Lu4S5O in C2 by DFT-PBEsol → K0 86 GPa
Hg3Zn2Te5 in Imm2 by MACE-MPA-0 (machine-learned potential) → Debye characteristic temperature from elastic data 158.9 K
scandium indium aluminum nitride ScIn2AlN4 in Pmmm by MACE-MPA-0 (machine-learned potential) (remark: doubtful: the cell and its end members may not have kept one structure) → energy of mixing ΔE_mix (reference states: Sc3AlN4 and In3AlN4, both in space group Pmmm) 39.33 meV atom⁻¹
IrO2 in P42/mnm, Br substituting for O, 1 in 16 by DFT-PBE → density of states within about 0.4 eV of the Fermi energy 0.515 states/eV per atom
ordered In0.5Ga0.5Se in C2/m, 2D slab, 3 layers by PBE+D3(BJ) → electron affinity 4.31 eV
monoclinic LaTaO4 in P21/c, neutral O vacancy (site 3 of 4), 24-atom cell by PBE0@PBE → theoretical width of the largest electronic gap close to EF 3.501 eV, theoretical highest occupied to lowest unoccupied eigenvalue gap 1.793 eV
NaLiCO3 in C2/m by DFT-PBE → crystal density 2.172 g/cm³, mean nearest-neighbor separation 1.594 Å, cell parameter a 8.570 Å, b-axis lattice constant 5.485 Å, c-axis lattice parameter 6.123 Å, ∠(a, c) of the conventional cell 107.2 degrees
Mg3ZnGe2Si2N8 in P1 by PET-OMat-S (machine-learned potential) → isotropic aggregate VS 4.867 km/s, Debye characteristic temperature from elastic data 715.4 K
Y-Ni-Pt compound YNiPt4 in Cmmm by DFT-r2SCAN → density of states within about 0.4 eV of the Fermi energy 0.752 states/eV per atom
Bi2O2Se in I4/mmm, (101) surface plane, 3.7 Å film by DFT (LDA) → surface energy γ 0.68 J/m²
Au in Im-3m, (001) surface, 11.6 Å film by revPBE → theoretical band-gap energy 0.00 eV; vs observed: bulk Au (Fm-3m): band gap = 0 eV (a metal, no gap)
Cd2HgSTe2 in Imm2 by DFT-PBEsol → atomic volume 31.0 Å3/atom
titanium niobium silicide TiNbSi4 in F222, neutral vacant Ti site (Va_Ti), 36-atom cell, from the pure elements by PET-OMat-S (machine-learned potential) → formation enthalpy 4.06 eV
niobium tungsten chromium nitride Nb2WCrN2 in P4mm, (110) surface plane, 8.7 Å film by DFT-PBEsol (remark: doubtful) → theoretical band-gap energy 0.00 eV
tin sulfide SnS2, neutral S-on-Sn antisite (S_Sn) in a sheet, 36-atom cell, Sn-rich by DFT-PBE → formation enthalpy 3.54 eV
ordered Mg0.5Zn0.5O in Pm, substitutional Cu impurity at the Mg site (Cu_Mg) (site 3 of 3), 1 in 6 by PBE+U → total spin magnetic moment of the cell 1 Bohr magnetons, max. atomic spin moment ms 0.703 Bohr magnetons
aluminum scandium indium nitride AlScInN3 in P3m1 by mBJ → theoretical width of the largest electronic gap close to EF 2.592 eV, theoretical highest occupied to lowest unoccupied eigenvalue gap 2.592 eV
ordered In0.75Al0.25P in Cm, (010) surface plane, 8.3 Å film by DFT-PBE → electron affinity 3.92 eV
zinc-blende CdSe in F-43m, (110) surface, 10.9 Å film by DFT-HSE06 → ionization potential (IP) 6.26 eV; vs observed: CdSe (phase not stated): ionisation energy = 6.62 eV (single crystal, (110) face, 1x1 surface)
Pt-Sn compound Pt3Sn in Cmmm, substitutional As impurity at the Sn site (As_Sn), under -1.5% of biaxial strain in the (110) plane, 1 in 8 by DFT-PBEsol → cell parameter a 5.581 Å, b-axis lattice constant 5.762 Å, c-axis lattice parameter 3.946 Å, mean dopant–neighbour distance over the 12 closest atoms 2.805 Å, change in average atomic volume -0.171 %
cesium oxide Cs2O in R-3m, (11-20) surface plane, 6.4 Å film by DFT-PBE → surface energy γ 0.17 J/m²
HfFePb in P-62m by SevenNet-0 (machine-learned potential) → G_Hill 26.53 GPa, E_VRH 73.31 GPa, elastic stiffness constant C11 161.8 GPa, elastic stiffness constant C12 89.72 GPa, elastic stiffness constant C13 72.80 GPa, elastic stiffness constant C33 140.3 GPa
tungsten carbide W2C in Pbcn, (001) surface plane, 5.2 Å film by DFT-PBE → work function Φ 4.10 eV; vs observed: W2C (phase not stated): work function = 4.58 eV (Richardson constant 190 A/cm2K2)
clinopyroxene MgGeO3 in C2/c by rigid-ion Morse (force field) → atomic volume 11.6 Å3/atom; vs observed: volume = 10.88 Å³/atom (293 K, diffraction)